Calculated properties

crystal	symmetry	system	expt.	method	remark	result
SnGaPu	P6/mmm, hexagonal	-	-	r2SCAN meta-GGA	doubtful: it includes the strain energy of another functional's geometry	E_f -0.4 eV/atom
USr2P2O10	C2/m, monoclinic	-	-	MACE-MPA-0 (machine-learned potential)	-	mean atomic volume 15 Å³ per atom
ZrTiGe2Se2	P4mm	-	-	PBEsol+SOC	doubtful: it includes the strain energy of another functional's geometry	E_f -1.0 eV/atom
C4Cl3CoO4Pb	R3, rhombohedral	same cell size and shape as C4Cl3CoO4Ge	-	r2SCAN+D3(BJ)	doubtful	hole conductivity effective mass (directional harmonic mean) 5.769 m_e
AlIn3ScN5	Imm2, orthorhombic	biaxial ε_∥ = +3%, (001) plane	-	HSE06 hybrid DFT	-	mean atomic volume 14 Å³ per atom
NiMg2O4	Imma, orthorhombic	-	-	DFT (PBEsol)	doubtful: the gap is so narrow that the bands may be crossed or inverted	calculated lowest direct bandgap 0.359 eV
BiSb3S2Se2Te2	Pm	-3.6% uniaxial strain along [100], other dimensions held	-	TASK	-	calculated energy band gap 0.8 eV
IrPtRh4Ni2Al8	Imm2	-3% uniaxial strain along [001]	-	DFT (PBEsol)	-	mean atomic volume 13 Å³ per atom
CdMoF6	R-3	+1.6% biaxial strain in the (0001) plane	-	r2SCAN meta-GGA	-	calculated energy band gap 0.6 eV
CrHfF6	R-3	-	-	DFT (PBEsol)	-	volumetric mass density 4.302 g/cm^3; mean nearest-neighbor separation 1.999 angstrom; unit-cell edge length a 5.725 angstrom; unit-cell parameter c 14.05 angstrom; average nearest-neighbor distance at the 6-coordinate Cr site 2.068 angstrom
VNbSe4	Pm, monoclinic	same cell size and shape as NbMoSe4	-	rVV10	-	calculated energy band gap 0.0 eV
beta-InSe	P63/mmc, hexagonal	(0001)-plane biaxial strain: +2%, cell clamped out of plane	unstrained InSe (P63/mmc): band gap = 1.28 eV	PBEsol+D3	doubtful: the gap is so narrow that the bands may be crossed or inverted	calculated lowest direct bandgap 0.057 eV
MnAu4Mg3	I4/mmm	+0.75% biaxial strain in the (001) plane	-	r2SCAN meta-GGA	-	mean atomic volume 17 Å³ per atom
Pt4Zr2HfGe4	Immm, orthorhombic	-	-	DFT (PBEsol)	-	bulk modulus B_0 185 GPa
C6H4BrNO	P21, monoclinic	-	-	rVV10	-	E_f 0.0 eV/atom
Nb2HfP	Cmcm, orthorhombic	biaxial ε_∥ = +4.5%, (001) plane	-	r2SCAN meta-GGA	-	calculated energy band gap 0.0 eV
Fe2Co3Ni4	C2/m	-	-	DFT (PBEsol)	-	magnetic moment 1.4 Bohr magnetons per atom
CrLiCs2H6	P-3m1, trigonal	-	-	PBEsol+SOC	-	average electron effective mass 1.43 m_e
MoHf4Si3	I4/mcm, tetragonal	-	-	DFT (PBEsol)	-	density of states within about 0.4 eV of the Fermi energy 0.549 states/eV per atom
W3MoSSe7	Cm, monoclinic	-	-	rev-vdW-DF2	-	calculated energy band gap 0.9 eV
MoAs2	Cmc21, orthorhombic	under 6 GPa	MoAs2 (C2) at ambient pressure: volume = 16.77 Å³/atom (diffraction)	rMS-RPBEl	-	mean atomic volume 16 Å³ per atom
Ni4PdCoPt2Si4	Amm2, orthorhombic	-	-	DFT-LDA	-	density of states within about 0.4 eV of the Fermi energy 0.365 states/eV per atom
PbCo2Mg2	P4/mbm, tetragonal	-	-	DFT-LDA	-	density of states within about 0.2 eV of the Fermi energy 0.749 states/eV per atom; spin polarization near E_F 13.71 %; largest local spin magnetic moment μ_spin 0.529 μ_B
BaYAlO4	Imma	-	-	DFT (PBEsol)	-	average electron effective mass 0.49 m_e